DFT results

Compound	Symmetry	lab value	Theory	Mean atomic volume [Å3/atom]
TaTi	P4/mmm, no. 123	-	PBEsol	17.1
Rh4Nb4AsP3	Pm, no. 6	-	PBEsol	14.2
SnSc2N	P63/mmc, no. 194	-	r2SCAN	16.9
PtW3	Pm-3n, no. 223	-	r2SCAN	15.8
HgAg7Pd6	C2, no. 5	-	PBEsol	15.9
In2Ce2La	Imm2, no. 44	-	PBEsol	28.6
ZrMgK2Se3S	Pm, no. 6	-	PBEsol	24.8
ZrHfSc6Mg4	I4/mmm, no. 139	-	r2SCAN	23.5
HfNi2Ge2	I4/mmm, no. 139	-	r2SCAN	14.4
Pd3NiSi4	Pm	-	PET-OMat-S (machine-learned potential)	14.3
Lu2O3	R-3c	Lu2O3 (I213): volume 14.02 Å³/atom (diffraction)	PBEsol	13.4
ZnCu2GeS2Se2	Pmn21, no. 31	-	r2SCAN	20.1
Ag2Cu3	Fmmm	-	SevenNet-0 (machine-learned potential)	14.3
ZnNiY2	Fm-3m, no. 225	-	PBEsol	20.1
Al3InSb4	P1, no. 1	-	PBEsol	30.4
Sr2TeH2	I4/mmm, no. 139	-	PBEsol	21.7